Computed values

Q: What does DFT (r2SCAN) give for ZnSnO2 (zinc tin oxide) (P4mm)?
A: The calculated smallest direct gap is 2.068 eV.

Task: estimate the hybrid DFT (HSE06) result for ordered AlSe0.75S0.25 (P3m1) (at the lattice parameters of Ga4Se3S).
Answer: calculated smallest direct gap 2.793 eV

Task: estimate the DFT (r2SCAN) result for ordered LiBr0.75Cl0.25 (Pm-3m).
Answer: calculated smallest direct gap 6.296 eV

Task: estimate the DFT-LDA result for InBAl2As4 (Pm).
Answer: calculated smallest direct gap 0.518 eV

Task: estimate the DFT (PBEsol) result for ordered MgS0.25Se0.75 (Pm) (-2.4% axial strain in the [001] direction).
Answer: calculated smallest direct gap 2.630 eV

Task: estimate the DFT (PBE) result for CsYTi2O6 (cesium yttrium titanium oxide) (P4/mmm).
Answer: calculated smallest direct gap 1.732 eV

Q: What does PBE0@PBE give for KAsO2 (potassium arsenite) (Pbcm) (biaxially strained by -1% in the (100) plane)?
A: The calculated smallest direct gap is 5.836 eV.

Task: estimate the GW (G0W0 from PBE) result for InGaAlN3 (indium gallium aluminum nitride) (Imm2).
Answer: calculated smallest direct gap 1.939 eV

Q: What does LAK give for GaAs (R-3m)?
A: The calculated smallest direct gap is 0.870 eV.
In the lab, GaAs (zincblende, F-43m) shows a band gap of 1.42 eV (300 K, spectroscopic ellipsometry).

Q: What does revTPSS give for AgScF4 (silver scandium fluoride) (P4/mmm) (P = 8 GPa)?
A: The calculated smallest direct gap is 2.440 eV.

Task: estimate the DFT (PBEsol) result for AlGaO3 (aluminum gallium oxide) (R32).
Answer: calculated smallest direct gap 4.158 eV
In experiments on AlGaO3 (alloy, R-3c), the band gap is 6.45 eV (film, XPS energy-loss onset).

Task: estimate the DFT (PBE) result for Ta3VO10 (Pm).
Answer: calculated smallest direct gap 1.510 eV

Task: estimate the DFT-LDA result for Zn2HfGeO6 (R3) (at 4 GPa).
Answer: calculated smallest direct gap 3.107 eV

Task: estimate the hybrid DFT (HSE06) result for BiInGa2O6 (bismuth indium gallium oxide) (P-3m1).
Answer: calculated smallest direct gap 3.066 eV

Q: What does rev-vdW-DF2 give for SnGeO2 (P4/nmm)?
A: The calculated smallest direct gap is 0.865 eV.

Task: estimate the SCAN result for ordered SnS1.25Se0.75 (Cm).
Answer: calculated smallest direct gap 0.744 eV
Experiment gives SnS1.25Se0.75 (alloy, P-3m1) an optical gap of 1.71 eV (300 K, piezoreflectance).

Q: What does DFT (PBE) give for rock-salt gallium nitride?
A: The calculated smallest direct gap is 2.402 eV.
Measurements on GaN (hexagonal, P63mc) find a band gap of 3.4 eV.

Q: What does DFT (PBEsol) give for SiGe2N4 (P21/m) (biaxially strained by +1% in the (001) plane)?
A: The calculated smallest direct gap is 2.725 eV.

Q: What does GFN1-xTB (tight binding) give for ordered Sn0.2Si0.8C (P3m1)?
A: The calculated smallest direct gap is 2.727 eV.

Q: What does LAK give for an ultrathin sheet of InSbSTe2?
A: The calculated smallest direct gap is 0.898 eV.

Task: estimate the rev-vdW-DF2 result for ordered In0.75Ga0.25Se (P3m1) (biaxially strained by +1% in the (0001) plane) (remark: doubtful: the gap is so narrow that the bands may be crossed or inverted).
Answer: calculated smallest direct gap 0.073 eV

Q: What does HSE06@PBE give for ordered Sn0.25Ge0.5Si0.25O2 (Imm2) (P = 4 GPa)?
A: The calculated smallest direct gap is 3.933 eV.

Task: estimate the B3LYP result for Cu2CN2 (I4/mmm) (-2.25% biaxial strain in the (100) plane, other dimensions held).
Answer: calculated smallest direct gap 3.241 eV

Q: What does PBEsol+D3(BJ) give for KLaZr2O6 (potassium lanthanum zirconium oxide) (I-42m) (P = 1.5 GPa)?
A: The calculated smallest direct gap is 3.858 eV.